Computed values

Al4GaIn3N8 [#156], neutral point defect V_N (site 4 of 8), 48-atom supercell, elemental reference states
functional: r2SCAN
defect formation energy: 1.03 eV

Ag2Li2S4Ti [#121], point defect Zr_Ti, 1 of 4 replaced
functional: PBEsol+DMFT
largest lasting moment of a d shell in the paramagnet: 0.000 μB
largest instantaneous moment of a d shell: 1.491 μB

Co2NiSi5Ti [#156], neutral point defect V_Si (site 5 of 5), 36-atom supercell, elemental reference states
functional: r2SCAN-L
remark: doubtful: it includes the strain energy of another functional's geometry
defect formation energy: 2.47 eV

K2RbSb3Sn(010) slab [#8], film thickness 4.3 Å
functional: HSE06
remark: doubtful: it includes the strain energy of another functional's geometry
surface energy: 0.30 J/m²

Nb4O5 [P42/nmc]
functional: r2SCAN
lattice constant a: 6.662 Å
lattice constant c: 4.810 Å
measured: a = 6.651, c = 4.814 Å (diffraction)

GaNiPtSc(11-20) slab [#186], film thickness 10.4 Å
functional: r2SCAN
density of states within about 0.2 eV of the Fermi level: 0.579 states/eV per atom

zircon O4ScV
functional: HSE06
elastic constant C44: 26.01 GPa
Poisson's ratio (Hill average): 0.367
longitudinal speed of sound in a polycrystal: 7.719 km/s
transverse speed of sound in a polycrystal: 3.535 km/s
elastic Debye temperature: 522.0 K

4Hb-S2Ta, vanadium replacing Ta (site 1 of 2), 1 of 12 replaced
functional: HSE06+D3(BJ)
remark: doubtful: the cells may be in different spin or electronic states, so their differences needn't come from the stated change
density of states within about 0.4 eV of the Fermi level: 0.290 states/eV per atom
spin polarisation near the Fermi level: -21.05 %
net spin moment of the cell: 6.907 μB

Fe2Al3Si [Fd-3m], Ga substituting for Fe, 1 in 8
functional: PBEsol
remark: doubtful: the average over energy may be far from the value at the Fermi level itself, and can even change the other way
density of states within about 0.4 eV of the Fermi level: 0.538 states/eV per atom

NiZr3 [#63]
functional: PBEsol
energy of formation: -0.25 eV per atom

Al6Co5Ni(100) slab [#10], film thickness 6.0 Å
functional: r2SCAN+rVV10
theoretical band gap: 0.00 eV

Ca2Cu2Mg [#164]
functional: r2SCAN+rVV10
density of states within about 0.4 eV of the Fermi level: 0.632 states/eV per atom

N6Sc5Zr [#12], point defect C_N (site 2 of 2), 1 of 18 replaced
functional: HSE06
substitution energy: 2.63 eV

GaIn2Se2Te [#8], two-dimensional (2D) nanosheet, 2L
functional: HSE06+D3
remark: doubtful
ionization potential: 5.52 eV

PbCdSnS3 [P3m1], (11-20) surface, 8.1 Å film
functional: sX-LDA
ionization potential: 5.17 eV

MoNbTi(11-20) slab [#156], film thickness 4.5 Å
functional: PBEsol
surface energy: 2.43 J/m²

AlCuNi(110) slab [#107], film thickness 6.2 Å
functional: PBEsol
theoretical band gap: 0.00 eV

MgSc2In [Pmmm], (110) surface, 5.2 Å film
functional: PBEsol
theoretical band gap: 0.00 eV

GaIn7Se8 [#8]
functional: MACE-MPA-0+D3(BJ) (machine-learned potential)
remark: without LO-TO splitting
top optical phonon: 248 cm⁻¹

Cu2CdSnTe4 [I-42m]
functional: revPBE0
theoretical gap between filled and empty levels: 1.299 eV

scheelite-type CaMoO4 [I41/a]
functional: CAM-B3LYP
theoretical widest gap near the Fermi level: 8.067 eV
theoretical gap between filled and empty levels: 8.067 eV
measured: band gap 4.76 eV (single crystal, optical absorption edge)

SSc4Se3Te2 [#8]
functional: LDA
remark: doubtful: it includes the strain energy of another functional's geometry
energy of formation: -1.63 eV per atom

Ba2Pd4AuGe3 [P-4m2], neutral Pd-on-Ge antisite (4-fold site), 30-atom cell
functional: r2SCAN
mean outward shift of the defect site's first shell of neighbours: 0.225 Å
largest shift of a host atom: 0.292 Å

Mo7N8Ti [#187], point defect Sb_Mo (site 3 of 4), 4.76% Sb doping
functional: r2SCAN
density of states within about 0.4 eV of the Fermi level: 0.383 states/eV per atom

AlNb6W [#200], neutral point defect Al_W, 32-atom supercell, elemental reference states
functional: MACE-MPA-0 (machine-learned potential)
defect formation energy: -0.69 eV

V3W(110) slab [#225], film thickness 4.3 Å
functional: r2SCAN
surface energy: 2.93 J/m²

InPd4Y5 [#123], point defect La_Y (14-fold site), 1 of 20 replaced
functional: r2SCAN+SOC
remark: doubtful: it includes the strain energy of another functional's geometry
substitution energy: 0.33 eV

Co2La2Lu2Sn5 [#8]
functional: PET-OMat-S (machine-learned potential)
bulk modulus: 68 GPa

Pb3S3Se2Sn2(110) slab [#107], film thickness 11.8 Å
functional: HISS
electron affinity: 2.99 eV

Hf2NbO8Ti [#65], neutral point defect V_O (next to 2 Hf and 1 Ti), 24-atom supercell, elemental reference states
functional: AM05
remark: doubtful: it includes the strain energy of another functional's geometry
defect formation energy: 6.78 eV

As2GaIn2P [#156], point defect Sn_In (site 3 of 4), 1 of 12 replaced
functional: rMS-RPBEl
theoretical gap between filled and empty levels: 0.000 eV

Ni2SnTe2 [#194], two-dimensional (2D) nanosheet, number of layers: 1
functional: LDA
cleavage energy: 0.63 J/m²